Calculated properties

Compound; Symmetry; System; Functional; Remark; Result; measured
Ti2ZnSn; P4/mmm, no. 123; -; DFT-PBEsol; -; atomic volume 16.6 A^3/atom; -
Ga4C3; R-3m; +0.8% biaxial strain in the (0001) plane; DFT-r2SCAN; without LO-TO splitting; highest optical phonon frequency at Γ 687 cm^-1; -
CsKNa2S2; P4mm, no. 99; -; DFT-r2SCAN; -; "unit-cell edge length a 4.693 Å; unit-cell edge length c 7.702 Å; calculated density 2.761 g cm⁻³; average nearest-neighbor distance 3.020 Å"; -
MgCdSnSe2S; Cm, no. 8; -; PET-OMat-S (machine-learned potential); -; atomic volume 23.3 A^3/atom; -
MAX-phase Ti2CGe; -; +1.5% biaxial strain in the (10-10) plane; rev-vdW-DF2; -; atomic volume 13.7 A^3/atom; -
Zn4Se3S; P-43m; -; DFT-PBEsol; -; "lattice thermal conductivity at 300 K, averaged over x, y and z 17.21 W m⁻¹ K⁻¹; isotopically pure lattice thermal conductivity κ_pure at 300 K, averaged over x, y and z 17.92 W m⁻¹ K⁻¹"; -
BaSr3Te4; P4/mmm, no. 123; -; rev-vdW-DF2; -; "directionally averaged hole effective mass (harmonic mean) 0.280 m_e; shear modulus (VRH average) 22.56 GPa; Young's modulus (Voigt–Reuss–Hill average) 55.92 GPa; second-order elastic constant C11 63.94 GPa; second-order elastic constant C12 33.19 GPa"; -
MgAuZn2; I4/mmm; -; PET-MAD-S 1.6 (machine-learned potential); -; "second-order elastic constant C44 28.21 GPa; Poisson's ratio (Voigt–Reuss–Hill average) 0.368; longitudinal sound velocity vl (polycrystalline) 3.465 km s⁻¹; speed of sound (shear waves, polycrystal) 1.585 km s⁻¹; Debye temperature derived from elastic moduli 212.0 K"; -
potassium lanthanum sulfide (KLaS2); R-3m, no. 166; -3% uniaxial strain along [1-100]; revTPSS; -; "total energy per atom referenced to zero strain 5.486 meV/atom; applied uniaxial stress (σ > 0 for tension) -1.928 GPa"; -
HgGaAlTe2SSe; P1; -; optB86b-vdW; doubtful: it includes the strain energy of another functional's geometry; excess enthalpy over a mechanical mixture of P1 HgGaAlS3Se and P1 HgGaAlTe3Se 11.90 meV/atom; -
CaScCu2Pb2; P-3m1; +1.5% biaxial strain in the (0001) plane, other dimensions held; DFT-HSE06; -; calculated VBM–CBM gap 0.00 eV; -
Hg4CdSe2Te3; Imm2; -1% biaxial strain in the (010) plane; DFT-PBEsol; -; calculated VBM–CBM gap 0.00 eV; -
ScAuO2; R-3m, no. 166; -; DFT-PBEsol; without LO-TO splitting; highest optical phonon frequency at Γ 664 cm^-1; -
Ti2PtSi2; C2/m, no. 12; -; vdW-DF-cx; -; DOS near EF (about ±0.4 eV) 0.678 states/eV per atom; -
CaMg2NSb; P4/mmm; -; MN15; -; "strong optical absorption onset E_onset at 10 μm⁻¹ 2.576 eV; reflectivity R(λ = 589 nm) 26.87 %; refractive index at a wavelength of 589 nm 3.152; Im(ñ) at 589 nm 0.001; refractive index at a wavelength of 193 nm 2.332; Im(ñ) at 193 nm 2.536"; -
Sr4ZnS5; I4/mmm, no. 139; -; GW (G0W0@PBEsol); -; calculated VBM–CBM gap 2.46 eV; -
GaAl2Sb3; Imm2, no. 44; -; DFT-PBEsol; -; atomic volume 28.9 A^3/atom; -
BaPbSnO4; Cmcm, no. 63; -; DFT-HSE06; -; calculated minimum direct band gap 4.067 eV; -
B4N2PAs; P3m1, no. 156; +1.5% shear strain between [11-20] and [0001]; revTPSS; -; DOS near EF (about ±0.2 eV) 0.072 states/eV per atom; -
BeHg2ZnS4; P3m1; -; DFT-PBEsol; -; incompressibility 67 GPa; -
Li2Ga2STe3; C2, no. 5; -; MACE-MPA-0 (machine-learned potential); without LO-TO splitting; highest optical phonon frequency at Γ 326 cm^-1; -
TaWMo2N4; P-3m1; -; SevenNet-0 (machine-learned potential); -; incompressibility 370 GPa; -
TaNbV3Al; R3m; -; DFT-PBEsol; -; "DOS near EF (about ±0.4 eV) 1.057 states/eV per atom; highest Γ-point phonon frequency of the simulation cell 462.5 cm^-1; excess enthalpy over a mechanical mixture of R-3m Nb2V3Al and R-3m Ta2V3Al 0.433 meV/atom"; -
CsMg4SbBi2; P4/mmm, no. 123; -; r2SCAN+D3(BJ)-ATM; doubtful; static dielectric constant κ 13.6; -
gallium(III) arsenate (GaAsO4); I-4, no. 82; -; TASK; -; CBM effective mass 0.61 m_e; -
Rb2CdO2; I4/mmm; -; MACE-MPA-0 (machine-learned potential); without LO-TO splitting; highest optical phonon frequency at Γ 614 cm^-1; -
Si4C3Ge; P-43m, no. 215; -; LAK; -; atomic volume 12.9 A^3/atom; -
CuZrSe2; P-3m1; on the lattice of LiZrSe2; DFT-HSE06; -; "DOS near EF (about ±0.2 eV) 0.339 states/eV per atom; ⟨vF⟩ 6.125 10⁵ m/s"; -
wurtzite cadmium monoxide; -; -; DFT-PBEsol; -; atomic volume 16.1 A^3/atom; CdO (Fm-3m): volume 12.94 Å³/atom (diffraction)
Ir3Ga2Al; P4/mmm; -0.75% biaxial strain in the (001) plane; DFT-PBEsol; -; softest optical mode frequency at q = 0 (negative if unstable) 70.39 cm^-1; -
Bi3S3O2; I4/mmm, no. 139; +1.6% biaxial strain in the (001) plane; r2SCAN+D3(BJ); -; ε⊥ (normal to the (001) plane) -1.159 %; -
LiBaAs; P-6m2, no. 187; -; PET-OMAD-S (machine-learned potential); -; "second-order elastic constant C44 15.98 GPa; Poisson's ratio (Voigt–Reuss–Hill average) 0.255; longitudinal sound velocity vl (polycrystalline) 3.677 km s⁻¹; speed of sound (shear waves, polycrystal) 2.108 km s⁻¹; Debye temperature derived from elastic moduli 234.4 K"; -